First-principles data

Br substituting for C (next to 6 Zr) in Al4Zr2C5 in C2/m (1 in 15) was studied in r²SCAN, where its DOS near E<sub>F</sub> (about ±0.4 eV) equals 0.163 states/eV per atom.
Li4Pb2SnGeS4Se4 in P2 was studied in AM05, where its CBM effective mass equals 0.48 m0.
The (010) surface plane of Pt<sub>7</sub>Cu<sub>5</sub> in C2/m (thickness t = 8.1 Å) was studied in PBEsol, where its work function equals 5.12 eV.
Within HSEsol, WNi<sub>12</sub>Zn<sub>3</sub> in P4/mmm is found to have a DOS near E<sub>F</sub> (about ±0.4 eV) of 0.290 states/eV per atom, a spin polarisation in the vicinity of the Fermi level of -28.12 % and a largest atomic spin magnetic moment of 0.625 μ_B.
A neutral Pd vacancy (site 6 of 7) in Pd11In5 in P2/m (32-atom cell) was studied in HISS, where its DOS near E<sub>F</sub> (about ±0.4 eV) equals 0.206 states/eV per atom.
Within r²SCAN, Zr2V3Ru in P63/mmc is found to have an enthalpy of formation of -0.28 eV/atom.
A neutral vacant In site (site 5 of 5) in ordered InP<sub>0.4</sub>As<sub>0.6</sub> in Cm (30-atom simulation cell) was studied in r²SCAN (remark: doubtful: the moment doesn't fit the electron count, so bands are partly filled on this k-mesh), where its calculated largest E<sub>g</sub> near the Fermi energy equals 0.274 eV and its calculated energy of the lowest unoccupied state relative to the highest occupied state equals 0.000 eV. When InP0.4As0.6 (alloy, F-43m) is measured, the band gap is 0.79 eV (film, 77 K, photoluminescence).
Within HSE06, BaMg<sub>2</sub>FeH<sub>8</sub> in P-3m1 is found to have an enthalpy of formation of -0.40 eV/atom.
Within PBEsol, Cd substituting for Au (site 1 of 2) in Au4InSb in P2/c (1 in 16) is found to have a substitution energy of -0.10 eV.
A sheet of HfZr2S6 in R-3 (2 layers) was studied in HSE06+D3, where its avg. NN distance r<sub>NN</sub> equals 2.540 angstrom, its geometric thickness (center to center of the outermost atoms) equals 8.936 angstrom and its average interlayer spacing equals 6.062 angstrom.
Within N12, a neutral vacant Cu site in Mn<sub>4</sub>CuAl<sub>5</sub> in P4/mmm (40-atom supercell, referenced to the pure elements) (remark: doubtful: it includes the strain energy of another functional's geometry) is found to have a ΔE<sub>f</sub> of 1.04 eV.
Au substituting for Pt in Pt3NiSe8 in R-3m (1 in 12) was studied in r2SCAN+rVV10, where its DOS near E<sub>F</sub> (about ±0.4 eV) equals 0.271 states/eV per atom.
Within r²SCAN, Sc<sub>3</sub>Au<sub>2</sub>Al<sub>3</sub>Zn in Cm is found to have a DOS near E<sub>F</sub> (about ±0.4 eV) of 0.524 states/eV per atom.
K<sub>5</sub>H<sub>3</sub>F<sub>2</sub> in C2/m was studied in SevenNet-l3i5 (machine-learned potential), where its volume equals 21.4 Å^3/atom.
An Au atom occupying a Si lattice site in SiO<sub>2</sub> (silicon dioxide) in I-42d (1-in-16 replacement) was studied in revTPSS, where its calculated largest E<sub>g</sub> near the Fermi energy equals 2.792 eV and its calculated energy of the lowest unoccupied state relative to the highest occupied state equals 0.000 eV. Experiment gives undoped SiO2 (amorphous, fused silica) a band gap of 8.9 eV.
A neutral vacant Sb site (site 2 of 5) in Ga<sub>6</sub>PSb<sub>5</sub> in Pm (24-atom supercell, referenced to the pure elements) was studied in vdW-DF3-opt2 (remark: doubtful: it includes the strain energy of another functional's geometry), where its ΔE<sub>f</sub> equals 2.23 eV.
Within PBEsol, Hf<sub>4</sub>Ru<sub>5</sub>Zn in P4/mmm is found to have a DOS near E<sub>F</sub> (about ±0.4 eV) of 0.470 states/eV per atom.
Within PBEsol+DMFT, a Ru atom occupying a Ti lattice site in L21 TiCu<sub>2</sub>Al (1-in-8 replacement) is found to have a largest local d moment surviving at long times in the paramagnet of 0.291 μ_B and a largest instantaneous d-shell magnetic moment of 1.666 μ_B.
Within WC, a (11-20) surface slab of RbMgCrBr<sub>6</sub> (thickness: approx. 10 Å) is found to have an ionization potential (IP) of 6.05 eV.
Within PBEsol, a Ni atom occupying a Zn lattice site in ecandrewsite (zinc metatitanate) (25% Ni doping) is found to have a total magnetization of the cell of 2 μ_B and a largest atomic spin magnetic moment of 1.514 μ_B.
Within r2SCAN+D3(BJ), Ca substituting for Ru in RuAl2 in Fddd (1 in 8) is found to have a calculated energy of the lowest unoccupied state relative to the highest occupied state of 0.000 eV.
The (11-20) surface plane of LaRhCuZn in R3m (thickness t = 8.5 Å) was studied in r²SCAN, where its surface energy σ equals 1.20 J m⁻².
Within r²SCAN, the (100) surface of NiCu5 in C2/m (7.5 Å film) is found to have a work function of 4.39 eV.
A neutral Ti-on-Nb antisite defect in K<sub>3</sub>TiNb<sub>2</sub>O<sub>9</sub> in P-3m1 (30-atom simulation cell) was studied in r²SCAN, where its mean radial displacement of the defect's first coordination shell (positive outward) equals -0.013 angstrom and its maximum host-atom displacement equals 0.148 angstrom.
Within LDA, Au<sub>5</sub>Cu<sub>7</sub> in C2/m is found to have a DOS near E<sub>F</sub> (about ±0.4 eV) of 0.278 states/eV per atom.
Within EV93, the (11-20) surface of AcScTeO6 in P312 (8.0 Å film) is found to have a calculated direct gap E<sub>g</sub>,dir of 2.576 eV.
Within PBEsol, a neutral vacant Pt site (site 2 of 3) in FeCo<sub>4</sub>Pt<sub>5</sub> in Pmmm (40-atom supercell, referenced to the pure elements) is found to have a ΔE<sub>f</sub> of 2.32 eV.
As substituting for Se (site 1 of 4) in TiZr2TaSe8 in C2/m (1 in 16) was studied in optB88-vdW, where its DOS near E<sub>F</sub> (about ±0.4 eV) equals 0.359 states/eV per atom.
Within r²SCAN, an Au atom occupying an Ag lattice site (site 3 of 7) in Ag<sub>7</sub>Al<sub>3</sub> in Pm (1-in-28 replacement) (remark: doubtful) is found to have a DOS near E<sub>F</sub> (about ±0.4 eV) of 0.237 states/eV per atom.
The (001) surface plane of BaTeS<sub>3</sub> in Pnma (thickness t = 5.5 Å) was studied in r²SCAN, where its ionization potential (IP) equals 5.01 eV.
Within r²SCAN, Al<sub>3</sub>BNP<sub>3</sub> in Cm is found to have an enthalpy of formation of -0.51 eV/atom.
An In atom occupying an Al lattice site (site 2 of 4) in NiCu<sub>5</sub>Al<sub>4</sub> in P3m1 (8.33% In doping) was studied in mTASK, where its DOS near E<sub>F</sub> (about ±0.4 eV) equals 0.418 states/eV per atom, its spin polarisation in the vicinity of the Fermi level equals -30.50 % and its largest atomic spin magnetic moment equals 0.697 μ_B.